G0W0@r2SCAN (with r2SCAN's spin-orbit coupling added) predicts that orthorhombic Tl2Sb2O(PO4)2 in P21212, orthorhombic has a computed least direct gap by G0W0 with spin-orbit coupling of 4.89 eV and a computed excess of the least direct gap over the band gap by G0W0 with spin-orbit coupling of 0.05 eV.
r2SCAN+rVV10 predicts that orthorhombic Na4CdP2 in Pmn21, orthorhombic has a magnetic moment of 0.0 μB/atom.
DFT-r2SCAN gives tetragonal boron monosulfide in I4/m, tetragonal a density of 2.61 g/cm³, an energy above competing phases of 44 meV/atom and a cohesive energy of 4.98 eV/atom.
DFT-r2SCAN gives monoclinic Sc6N5 in C2/m, monoclinic a width of the hyperbolic range of photon energy of 0.00 eV, a chroma C* of 5, a lightness L* of 53, a redness a* of 4, a yellowness b* of -3 and a least plasma energy over polarisations of 2.91 eV.
r2SCAN+rVV10 gives cubic Ba3Nb4O12 in Im-3m, cubic a density of 6.13 g/cm³, an energy above competing phases of 13 meV/atom, a cohesive energy of 6.75 eV/atom and a states at Fermi level of 0.19 per eV per atom.
DFT-r2SCAN predicts that the (0 0 1) surface plane of tetragonal TiNb2Se in P4/nmm, tetragonal has a surface energy of 0.1 J/m2.
DFT-r2SCAN predicts that trigonal LiRu8N in P3m1, trigonal has a magnetic moment of 0.0 μB/atom.
r2SCAN+rVV10 gives trigonal InGaSe3 in P3m1, trigonal a formation energy of -0.7 eV/atom.
Meep, on r2SCAN+U gives cubic ErZr3Ru4 in Im-3m, cubic (gap: HSE06, wavelength: 365, period: 100, width: 30, height: 150) a wire-grid extinction ratio at 365 nm of 41.6 dB and a wire-grid transmittance at 365 nm of 62 %.
DFT-PBEsol predicts that Cu3InS4 in I-42m has a resistivity at 300 K of a square wire 8 nm wide of 38.0 μΩ cm.
DFT-r2SCAN gives ZnSc2O4 spinel (temperature: 300) a lattice thermal conductivity in its best direction at 300 K by the Boltzmann equation in r2SCAN of 15.17 W/(m K), a mean lattice thermal conductivity with one isotope of each element at 300 K by the Boltzmann equation in r2SCAN of 15.36 W/(m K), a share of the heat-carrying phonons' scattering that is by four-phonon collisions at 300 K by the Boltzmann equation in r2SCAN of 5.9 %, a free path beyond which half of the heat is carried at 300 K by the Boltzmann equation in r2SCAN of 94.9 nm, a lattice thermal conductivity along a at 300 K by the Boltzmann equation in r2SCAN of 15.17 W/(m K) and a lattice thermal conductivity along b at 300 K by the Boltzmann equation in r2SCAN of 15.17 W/(m K).
a model fitted to full electron-phonon transport (PBEsol, on bands fitted to HSE06's) predicts that zinc-blende GaAs in F-43m (carriers: electrons) has a best power factor with electrons, as a mean over directions, by a model fitted to full matrix elements of 29 μW/(cm K²).
DFT-r2SCAN gives tetragonal MoTc4AlSi2 in I4/mcm, tetragonal a formation energy of -0.4 eV/atom.
r2SCAN+rVV10 predicts that rhombohedral Fe(OH)F in R3m, rhombohedral has a volume of 10 Å³/atom.
DFT-r2SCAN gives the (2 0 -1) surface plane of monoclinic Zr8Re in C2/m, monoclinic a work function of 3.4 eV.
r2SCAN+U predicts that hexagonal Cs4Cu6O5 in P-62c, hexagonal has a volume of 22 Å³/atom.
Boltzmann equation in r2SCAN+U gives orthorhombic Mo2O3(PO4)2 in Fmm2, orthorhombic (temperature: 300) a mean lattice thermal conductivity in r2SCAN+U at 300 K of 1.56 W/(m K), a lattice thermal conductivity in its worst direction at 300 K by the Boltzmann equation in r2SCAN+U of 1.07 W/(m K), a ratio of the best direction's lattice thermal conductivity to the worst's at 300 K by the Boltzmann equation in r2SCAN+U of 2.21, a mean width of the phonons, as a share of their frequency, at 300 K by the Boltzmann equation in r2SCAN+U of 7.49 % and a share of the lattice thermal conductivity that is tunnelling between modes at 300 K by the Boltzmann equation in r2SCAN+U of 39.63 %.
DFT-HSE06 gives orthorhombic niobium oxynitride in Pca21, orthorhombic a computed least direct gap of 2.32 eV and a computed band gap with spin-orbit coupling of 2.32 eV. Experiment gives NbON (P21/c) a band gap of 2.1 eV (film) and an optical gap of 2.1 eV (at an unstated temperature, on a film).
r2SCAN+rVV10 predicts that orthorhombic MgRhBi in Ima2, orthorhombic has a bulk modulus of 93 GPa.
r2SCAN+rVV10 predicts that the (0 0 1) surface plane of tetragonal CaSnTe2 in P4/mmm, tetragonal has a surface energy of 0.4 J/m2.
DFT-PBEsol predicts that hexagonal Co3Mn3Ge2Te4 in P-6m2, hexagonal has a formation energy of -0.1 eV/atom.
DFT-r2SCAN gives orthorhombic Ho2NiB10 in Pbam, orthorhombic (remark: 4f moments left out) a magnetic moment of 0.0 μB/atom.
r2SCAN+rVV10 predicts that the (10-14) surface of KRhSe2 in R-3m has an ionization potential of 4.1 eV.
DFT-r2SCAN gives tetragonal TiNbC2 in I41/amd, tetragonal a magnetic moment of 0.0 μB/atom.